Computed values

Within rVV10, SnZnSe2 (P63mc, hexagonal) is found to have a bulk modulus B0 of 28 GPa. Copper replacing palladium (next to 2 Mo and 10 Pd) in MoPd7 (Fmmm, orthorhombic) (site fraction 1/28) was studied in PBEsol (remark: doubtful: it relaxed to a cell whose proportions differ from the given one's by over 8%), where its substitution energy E_sub equals 0.2 eV. The (110) surface of La2Fe2P2N (C2/m) (3.5 Å film) was studied in PBEsol, where its work function equals 2.7 eV. BaCuAg2In (I4mm, tetragonal) was studied in PET-OMat-S (machine-learned potential), where its isotropic shear modulus μ (Hill approximation) equals 10.15 GPa, its Hill-averaged Young's modulus equals 28.40 GPa, its C11 equals 74.95 GPa, its C12 equals 25.13 GPa, its C13 equals 41.59 GPa and its C33 equals 55.99 GPa. Within MACE-MPA-0 (machine-learned potential), RuCo2Rh3Al6 (Pmm2, orthorhombic) is found to have a θD from elastic constants of 557.8 K. TiCoCu2 (Fmmm) was studied in SevenNet-l3i5 (machine-learned potential), where its mean atomic volume equals 12 Å3/atom. Within r2SCAN, Cd substituting for In in WPt6In (P4/mmm) (1 in 4) is found to have a substitution energy E_sub of 0.1 eV. TiNi3Zn2 (P4/mmm, tetragonal) was studied in PBEsol, where its C33 equals 200.7 GPa, its C44 equals 105.6 GPa, its ν_VRH equals 0.363, its longitudinal acoustic velocity (polycrystalline average) equals 5.370 km/s, its S-wave velocity of the polycrystalline material equals 2.489 km/s and its θD from elastic constants equals 364.9 K. ZrCuGaGe (P4/nmm, tetragonal) was studied in r2SCAN, where its a equals 3.827 Å and its unit cell dimension c equals 9.032 Å. Within HSE06, Zr2Co2Au(100) surface (P4/mbm, tetragonal) (film 6.9 angstroms in thickness) is found to have a work function of 3.5 eV. ordered Mg0.5Cd0.5O(010) surface (Pmmn, orthorhombic) (film 4.5 angstroms in thickness) was studied in r2SCAN+D3(BJ), where its ionization potential (IP) equals 5.1 eV. NiRu7 (P-6m2, hexagonal) was studied in MACE-MPA-0 (machine-learned potential), where its bulk modulus B0 equals 323 GPa. Ti3MoN2(100) surface (C2/m, monoclinic) (film 12.7 angstroms in thickness) was studied in PBEsol, where its E_surf equals 2.0 J/m2. A neutral ruthenium vacancy (next to 6 Al, 6 Ru and 2 Ta) in TaRu6Al5 (Cmmm, orthorhombic) (supercell of 36 atoms) was studied in r2SCAN+SOC, where its near-Fermi-level density of states (DOS, window half-width ≈ 0.4 eV) equals 0.592 states/eV per atom. Rb2MgCl2I2 (I4/mmm, tetragonal) was studied in r2SCAN+rVV10, where its formation energy from the elements equals -2.1 eV atom⁻¹. Co3Si(001) surface (Cmcm, orthorhombic) (film 7.3 angstroms in thickness) was studied in HSE06 (remark: doubtful: the cells may be in different spin or electronic states, so their differences needn't come from the stated change), where its work function equals 4.5 eV. MgTe (Pmmn, orthorhombic) was studied in HSE06, where its mean atomic volume equals 36 Å3/atom. Experiment gives MgTe (P63mc) a volume of 33.00 Å³/atom (diffraction). Within PET-MAD-S 1.6 (machine-learned potential), SrPtZn(100) surface (P4/nmm, tetragonal) (film 10.8 angstroms in thickness) is found to have an E_surf of 0.9 J/m2. A (100)-oriented slab of Ta2WTiC4 (approximately 9 Å thick) was studied in PBEsol, where its work function equals 3.8 eV. Within r2SCAN, LaCN2F(100) surface (Cmcm, orthorhombic) (film 3.8 angstroms in thickness) is found to have an average nearest-neighbor distance of 1.674 Å, a distance between the top and bottom atomic planes of the slab of 2.587 Å and a shortest interatomic distance of 1.228 Å. ZrNbNO3(100) surface (P21, monoclinic) (film 5.0 angstroms in thickness) was studied in r2SCAN, where its E_surf equals 1.2 J/m2. Within PBEsol+DMFT, the (010) surface of MnB4 (Pnnm) (13.3 Å film) is found to have a calculated energy gap of 0.0 eV. Co5Cu2 (P3m1, trigonal) was studied in PBEsol, where its near-Fermi-level density of states (DOS, window half-width ≈ 0.4 eV) equals 0.869 states/eV per atom, its spin polarisation in the vicinity of the Fermi level equals -49.39 % and its maximum local spin moment equals 1.645 μB. VNi (P4/nmm, tetragonal) was studied in PBEsol, where its near-Fermi-level density of states (DOS, window half-width ≈ 0.4 eV) equals 0.943 states/eV per atom.